Q: What does MACE-MPA-0+D3(BJ) (machine-learned potential) give for orthorhombic Zr3GeO8 (Amm2)?
A: The atomic volume is 11.2 Å³/atom.
As measured, Zr3GeO8 (I-42m) has a volume of 10.91 Å³/atom (diffraction).

Task: estimate the PBEsol result for Li2WO4 (Fd-3m).
Answer: lowest optical phonon frequency at Γ (imaginary shown as negative) 95.22 1/cm and ε∞ (isotropic average) 3.430

Task: estimate the HSE03 result for monoclinic YLuSi2O7 (C2) (constrained to the LuScSi2O7 lattice).
Answer: calculated Eg^dir 6.597 eV

Task: estimate the PET-OMat-S (machine-learned potential) result for orthorhombic Nb2Co2CuAg (Pmma) (shear strain of +3% between the [100] and [010] directions).
Answer: strain energy 2.735 meV per atom and tangential stress 2.018 GPa

Q: What does LDA give for tetrataenite (NiFe) (+1% uniaxial strain parallel to [100])?
A: The average DOS within approximately ±0.2 eV of the Fermi level is 0.728 states/eV per atom, the ⟨vF⟩ is 4.030 10⁵ m/s, the DOS spin polarization near EF is -8.27 %, the maximum atom-resolved spin moment is 2.361 Bohr magnetons, the strain energy is 0.970 meV per atom and the uniaxial stress (+ tensile, − compressive) is 3.223 GPa.
Experiment gives unstrained NiFe (alloy, Fm-3m) an ordered moment of 2.6 μB (for Fe, neutron diffuse scattering).

Q: What does PBEsol give for cubic DyRh3C (Pm-3m)?
A: The magnetic moment is 0.99 Bohr magnetons per atom.

Q: What does WC give for Cu3PBi (Pmm2)?
A: The calculated E_gap is 0.00 eV.

Q: What does PBEsol give for tetragonal Rb2PdAgF6 (I4/mmm) ([001] axis strained by -3%, remaining dimensions unchanged)?
A: The average DOS within approximately ±0.2 eV of the Fermi level is 0.369 states/eV per atom, the strain energy is 4.242 meV per atom and the uniaxial stress (+ tensile, − compressive) is -3.227 GPa.

Q: What does PBE give for hexagonal GeSSe (P6_3mc) (remark: doubtful: it includes the strain energy of another functional's geometry)?
A: The formation energy is -0.14 eV/atom.

Task: estimate the PBEsol result for aluminum arsenide.
Answer: atomic volume 22.8 Å³/atom
In experiments on AlAs (F-43m), the volume is 22.67 Å³/atom (diffraction).

Task: estimate the PBE result for NaFeO2 (C2/m) (+0.75% biaxial strain in the (001) plane).
Answer: a 5.414 angstrom, length of lattice vector b 3.035 angstrom, unit-cell edge length c 5.649 angstrom, calculated density 4.192 g/cc, average nearest-neighbor distance 2.135 angstrom and minimum first-shell distance around O 2.050 angstrom
When unstrained NaFeO2 (phase not stated) is measured, the density is 4.05 g/cm³.

Q: What does HSE06@PBE give for AgHF2 (R-3m) (at 8 GPa)?
A: The calculated E_gap is 3.31 eV.

Q: What does r2SCAN give for orthorhombic Ca2Cr2O5 (Pbam) (biaxial ε∥ = +2%, (001) plane) (remark: not the ground state)?
A: The maximum atom-resolved spin moment is 2.304 Bohr magnetons and the average in-plane stress (σxx + σyy)/2 (tensile > 0) is 3.831 GPa.

Task: estimate the mBJ result for Sr2ZrTiO6 (I4/m).
Answer: calculated Eg^dir 3.686 eV

Q: What does EAM (force field) give for CoPt2Ni (R3m)?
A: The atomic volume is 13.1 Å³/atom.

Q: What does PET-OMat-S (machine-learned potential) give for tetragonal FeCoO2 (P4/mmm) (biaxial ε∥ = +0.75%, (001) plane) (remark: not the ground state)?
A: The atomic volume is 10.3 Å³/atom.

Q: What does MS2 give for trigonal SnReS2Se2 (P3m1) (remark: doubtful: it includes the strain energy of another functional's geometry)?
A: The formation energy is -0.15 eV/atom.

Task: estimate the PBEsol result for cubic lithium bismuthide (-1.5% uniaxial strain parallel to [111]).
Answer: atomic volume 18.1 Å³/atom

Q: What does AM05 give for ZrTi7N8 (C2/m) (-1% biaxial strain in the (001) plane)?
A: The calculated E_gap is 0.00 eV.

Task: estimate the RPBE result for a sheet of molybdenum disulfide (+1.2% in-plane biaxial strain).
Answer: electron affinity (EA) 4.41 eV

Task: estimate the PBE result for CsCl-type nickel monoaluminide.
Answer: a 2.893 angstrom, calculated density 5.879 g/cc and average nearest-neighbor distance 2.505 angstrom
Measurements on it find a = 2.88 Å (CsCl type, 298 K) and a density of 5.86 g/cm³.

Q: What does PBEsol give for orthorhombic Si2CO6 (C222)?
A: The lowest optical phonon frequency at Γ (imaginary shown as negative) is -145.5 1/cm, the ε∞ (isotropic average) is 2.588 and the long-wavelength refractive index n∞ averaged over polarisation directions is 1.609.

Task: estimate the TPSS result for Fe2CoCu (Cmmm) (remark: doubtful: it includes the strain energy of another functional's geometry).
Answer: formation energy 0.08 eV/atom

Task: estimate the PBE result for trigonal ordered Sc0.5In0.5N (P3m1).
Answer: electron band mass 0.21 m_0